Computed values

| formula | symmetry | theory | volume [A^3/atom] | expt. |
|---|---|---|---|---|
| CsLuS2 | R-3m | r2SCAN+rVV10 | 27.4 | - |
| TaNI2 | Imm2 | r2SCAN+rVV10 | 27.7 | - |
| LiBO2 | Cmc2_1 | HSE06 | 6.9 | LiBO2 (P21/c): volume 9.26 Å³/atom (diffraction) |
| Y3Sc5O12 | Pm | r2SCAN | 12.0 | - |
| Th2SbN2 | I4/mmm | r2SCAN | 22.8 | volume 22.25 Å³/atom (diffraction) |
| Li5CuO3 | P2/m | r2SCANh | 9.0 | - |
| HgUO4 | Cmmm | r2SCAN | 15.5 | - |
| Ca3Cu2O4Br2 | I4/mmm | PBE | 17.7 | - |